* chalcopyrite magnesium silicon arsenide, shear strain of +5.4% between the [001] and [100] directions: DD-RSH-CAM calculated band gap 1.71 eV; vs lab value: unstrained MgSiAs2 (I-42d): band gap 1.83 eV
* SnScMg2 (P4/mmm), biaxially strained by +1.2% in the (001) plane: DFT (PBEsol) calculated band gap 0.00 eV
* SrSiP (P4/nmm): HSE06 hybrid DFT calculated band gap 0.00 eV
* Al4InP3N2 (R3m): r2SCAN meta-GGA calculated band gap 0.00 eV
* Rb2AsOF5 (I4mm), biaxially strained by -0.5% in the (110) plane: HISS calculated band gap 6.51 eV
* AuIr2 (I4/mmm), fixed Ir2Pt cell: HSE06 hybrid DFT calculated band gap 0.00 eV
* ZrWS2Se2 (P3m1): HSE12s calculated band gap 0.00 eV
* WO3 (tungsten trioxide) (P-42_1m), biaxially strained by -0.75% in the (001) plane: HSE06 hybrid DFT calculated band gap 2.33 eV; vs lab value: unstrained WO3 (monoclinic I (γ-WO3), P21/c): band gap 2.71 eV (powder, quasi-cubic crystals, mixed {002}, {200}, {020} facets)
* SbTaO4 (I4_1/a): HISS calculated band gap 3.93 eV; vs lab value: SbTaO4 (Pna21): band gap 3.7 eV (powder, diffuse reflectance)
* Na2HgSiS3Se (Cm): B1WC calculated band gap 2.03 eV
* SrSO4 (strontium sulfate) (I4_1/amd): DFT-LDA calculated band gap 5.86 eV
* perovskite potassium zinc fluoride (Pm-3m): PBE0@PBE calculated band gap 7.20 eV
* Ga2Si4O11 (P-1): HSE06+D3(BJ) calculated band gap 5.63 eV
* SrHfF6 (Fm-3m), on the lattice of CaHfF6: TPSS calculated band gap 8.16 eV
* MnBaGe (P4/nmm), biaxially strained by -1% in the (100) plane: TM calculated band gap 0.00 eV
* MoTaW4 (Cmmm): WC calculated band gap 0.00 eV